Calculated properties

compound  space group  observed  theory  result
lutetium mercury sulfide (Lu$_2$HgS$_4$)  Fd$\bar{3}$m, No. 227  -  HSE06 hybrid DFT  theoretical E$_g$ (direct) 1.22 eV
α-LiAlO2  R-3m  density 3.4 g/cm³ (α, theoretical density)  r²SCANh  theoretical E$_g$ (direct) 8.62 eV; mass density 3.45 g cm⁻³
barium bismuth sulfide (BaBi$_2$S$_4$)  Pnma, No. 62  -  r2SCAN meta-GGA  theoretical E$_g$ (direct) 1.92 eV
PbBi2S4  R-3m  -  DFT (PBEsol)  theoretical E$_g$ (direct) 0.68 eV
columbite-type ZnV$_2$O$_6$  -  ZnV2O6 (C2/m): smallest direct gap 2.6 eV (powder, diffuse reflectance)  HSE06 hybrid DFT  theoretical E$_g$ (direct) 3.55 eV
cesium bismuth zirconium oxide (Cs$_2$Bi$_2$ZrO$_6$)  R$\bar{3}$m, No. 166  -  HSE06 hybrid DFT  theoretical E$_g$ (direct) 4.41 eV
fluorite CdF$_2$  Fm$\bar{3}$m, No. 225  smallest direct gap 8.4 eV  HSE06 hybrid DFT  theoretical E$_g$ (direct) 5.83 eV
CN  Pnnm  -  HSE06 hybrid DFT  theoretical E$_g$ (direct) 6.07 eV
RbN$_4$Br  I4/mmm, No. 139  -  HSE06 hybrid DFT  theoretical E$_g$ (direct) 4.25 eV
Rb$_2$TlIBr$_2$  P$\bar{3}$m1, No. 164  -  HSE06 hybrid DFT  theoretical E$_g$ (direct) 3.97 eV
(BCl$_3$)(BI$_3$)  P$\bar{6}$, No. 174  -  HSE06 hybrid DFT  theoretical E$_g$ (direct) 3.82 eV
K$_3$Ba$_3$AsP$_2$  P$\bar{6}$2m, No. 189  -  HSE06 hybrid DFT  theoretical E$_g$ (direct) 1.25 eV
potassium copper sulfide (KCuS)  P2$_1$/m, No. 11  -  HSE06 hybrid DFT  theoretical E$_g$ (direct) 3.11 eV; mass density 2.31 g cm⁻³
Cu$_2$SiSeS$_2$  Imm2, No. 44  -  HSE06 hybrid DFT  theoretical E$_g$ (direct) 1.34 eV
barium titanium oxide (BaTiO$_3$)  I4cm, No. 108  BaTiO3 (tetragonal, P4mm): smallest direct gap 3.05 eV (single crystal, 298 K, from k^2 extrapolation, optical absorption edge)  HSE06 hybrid DFT  theoretical E$_g$ (direct) 3.53 eV
Rb3V5O14  P31m  -  HSE06 hybrid DFT  theoretical E$_g$ (direct) 3.59 eV
cesium thallium aluminum hydride (Cs$_2$TlAlH$_6$)  Fm$\bar{3}$m, No. 225  -  HSE06 hybrid DFT  theoretical E$_g$ (direct) 2.67 eV; mass density 4.81 g cm⁻³; energy relative to competing phases 81 meV/atom
YOBr  P4/nmm, No. 129  -  r²SCAN+rVV10  theoretical E$_g$ (direct) 4.90 eV
zirconium niobium sulfide (ZrNbS$_6$)  Pm, No. 6  -  HSE06 hybrid DFT  theoretical E$_g$ (direct) 1.30 eV
SI$_2$  P4$_2$nm, No. 102  -  r²SCANh  theoretical E$_g$ (direct) 1.63 eV; mass density 3.96 g cm⁻³
hexagonal perovskite BaNiO3  -  -  r²SCAN+U+rVV10  theoretical E$_g$ (direct) 1.99 eV
Ca2BeSi3N6  P1  -  HSE06 hybrid DFT  theoretical E$_g$ (direct) 4.59 eV
NaPb$_2$SbTe$_4$  Cmmm, No. 65  -  HSE06 hybrid DFT  theoretical E$_g$ (direct) 1.17 eV
brannerite-type CdV$_2$O$_6$  -  -  HSE06 hybrid DFT  theoretical E$_g$ (direct) 3.75 eV
PtP$_2$H$_2$  P$\bar{3}$m1, No. 164  -  r²SCAN+rVV10  theoretical E$_g$ (direct) 1.81 eV
thallium magnesium vanadium oxide (TlMgVO$_4$)  Pnma, No. 62  -  HSE06 hybrid DFT  theoretical E$_g$ (direct) 2.92 eV; theoretical band gap with SOC 2.86 eV
xenotime-type ScPO$_4$  -  -  HSE06 hybrid DFT  theoretical E$_g$ (direct) 6.99 eV
TcO$_3$F  P2$_1$/c, No. 14  -  HSE06 hybrid DFT  theoretical E$_g$ (direct) 4.33 eV
Pb2SnBr6  C2/m  -  HSE06 hybrid DFT  theoretical E$_g$ (direct) 2.78 eV
BaNb2WSe6  P-62m  -  HSE06 hybrid DFT  theoretical E$_g$ (direct) 1.55 eV; mass density 6.39 g cm⁻³
K2TlSb2  Pnma  -  r2SCAN meta-GGA  theoretical E$_g$ (direct) 1.17 eV
Zn$_4$Si$_2$O$_7$(OH)$_2$·H$_2$O  Imm2, No. 44  -  HSE06 hybrid DFT  theoretical E$_g$ (direct) 5.49 eV